{"formula": "RbScTe2", "sg": "P63/mmc", "xc": "hybrid DFT (HSE06)", "volume per atom [Å^3/atom]": 34}
{"formula": "Al4N2AsSb", "sg": "Pmm2, #25", "xc": "DFT-PBEsol", "volume per atom [Å^3/atom]": 16}
{"formula": "cadmium manganese titanium oxide (CdMn2TiO6)", "sg": "R3, #146", "case": "with the lattice vectors of CdMn2SnO6", "xc": "DFT (LDA)", "maximum site-projected spin moment [μ_B]": 4.635}
{"formula": "NaAlAsH", "sg": "P63mc", "xc": "CAM-B3LYP", "computed band-gap energy [eV]": 5.5}
{"formula": "cesium silver hydride (Cs2Ag3H5)", "sg": "C2/m, #12", "xc": "DD-r2SCANH", "computed smallest direct gap [eV]": 2.946}
{"formula": "intermetallic KNaCaSn", "sg": "F-43m, #216", "xc": "r2SCAN+D3(BJ)", "formation enthalpy [eV per atom]": -0.4}
{"formula": "InSbO4", "sg": "F-43m, #216", "xc": "rSCAN", "volume per atom [Å^3/atom]": 29}
{"formula": "intermetallic ZrTaWMo", "sg": "Pm, #6", "xc": "DFT (LDA)", "formation enthalpy [eV per atom]": 0.0}
{"formula": "CaGaAsO", "sg": "P63mc, #186", "xc": "r2SCAN+D3(BJ)-ATM", "computed smallest direct gap [eV]": 2.279}
{"formula": "MgPb4S4Se", "sg": "C2/m, #12", "xc": "DFT-PBEsol", "volume per atom [Å^3/atom]": 25}
{"formula": "tetragonal SrHfO3", "sg": "I4/mcm, #140", "case": "+1.5% biaxial strain parallel to (110), zero out-of-plane strain", "xc": "hybrid DFT (HSE06)", "computed band-gap energy [eV]": 5.5, "lab value": "unstrained SrHfO3 (cubic perovskite, Pm-3m): band gap 6.1 eV"}
{"formula": "YZr3", "sg": "P4/mmm", "xc": "vdW-DF-cx", "volume per atom [Å^3/atom]": 24}
{"formula": "HfTa2VC3", "sg": "R3m", "xc": "DFT (r2SCAN)", "computed band-gap energy [eV]": 0.0}
{"formula": "cesium sodium palladium hydride (CsNaPdH2)", "sg": "R3m, #160", "xc": "DFT-PBEsol", "remark": "without LO-TO splitting", "highest-frequency Γ mode without LO–TO splitting [cm^-1]": 1863}
{"formula": "calcium telluride (CaTe)", "sg": "P63/mmc, #194", "case": "1.5 GPa, relaxed from the NiAs prototype", "xc": "PET-OMat-S+D3(BJ) (machine-learned potential)", "volume per atom [Å^3/atom]": 30, "lab value": "CaTe (Fm-3m) at ambient pressure: volume 31.93 Å³/atom (diffraction)"}
{"formula": "LaFe2Si", "sg": "R-3m", "xc": "HISS", "remark": "doubtful", "volume per atom [Å^3/atom]": 20}